Simulation summary

Calculations on BeZnS2 (space group R3m) (+0.5% [0001] uniaxial strain) with GGA-PBEsol yield a volume of 16.7 Å³ per atom. With rSCAN, we obtain for scheelite-type BaWO4 a volume of 16.7 Å³ per atom. Calculations on Li3Sb (space group Fm-3m) (-0.5% [111] uniaxial strain) with GGA-PBEsol yield a volume of 17.1 Å³ per atom. Experiment gives unstrained Li3Sb (Fm-3m) a volume of 17.64 Å³/atom (diffraction). With PET-OMAD-S (machine-learned potential), we obtain for CdMgSSe (space group R3m) a volume of 25.3 Å³ per atom. Calculations on zinc blende BeTe (biaxially strained by +1.6% in the (001) plane) with PBEsol+D3 yield a volume of 22.1 Å³ per atom. Calculations on β-brass (CuZn) with GGA-PBEsol yield a volume of 12.3 Å³ per atom. Experiment gives it a volume of 12.77 Å³/atom (diffraction). With PBE+D3, we obtain for KLi3Br4 (space group Pm-3m) a volume of 25.3 Å³ per atom. Calculations on pyrite FeS2 (space group Pa-3) with GGA-PBEsol yield a volume of 12.6 Å³ per atom. When it is measured, the volume is 13.24 Å³/atom (diffraction). With Stillinger-Weber (force field), we obtain for sphalerite-type CdSe a volume of 27.7 Å³ per atom. Measurements on CdSe (P63mc) find a volume of 28.05 Å³/atom (diffraction). With GFN1-xTB (tight binding), we obtain for anatase (TiO2) (7.5 GPa) a volume of 9.6 Å³ per atom. When TiO2 (I41/amd) at ambient pressure is measured, the volume is 11.37 Å³/atom (298 K, diffraction). Calculations on beta-cristobalite SiO2 (space group I-42d) with Vashishta (force field) yield a volume of 14.5 Å³ per atom. As measured, SiO2 (P3221) has a volume of 12.54 Å³/atom (diffraction). With vdW-DF-cx, we obtain for LiRhIn2 (space group Fm-3m) a volume of 17.1 Å³ per atom.